Computed values

| compound | space group | case | functional | volume [Å³/atom] | experimental value |
|---|---|---|---|---|---|
| thortveitite-type Y2Si2O7 | - | biaxial ε∥ = +3%, (001) plane | PET-MAD-S 1.6+D3(BJ) (machine-learned potential) | 13 | unstrained Y2Si2O7 (C2/m): volume 12.92 Å³/atom (280 K, diffraction) |
| Ga2O3 | Ia-3 | at 10 GPa | GGA-PBE | 10 | Ga2O3 (C2/m) at ambient pressure: volume 10.44 Å³/atom (273 K, diffraction) |
| SnGe5 | P3m1 | at 1.5 GPa | MACE-MPA-0 (machine-learned potential) | 25 | - |
| ordered Hf0.25Ti0.75N | C2/m, No. 12 | - | PET-OMat-S (machine-learned potential) | 10 | - |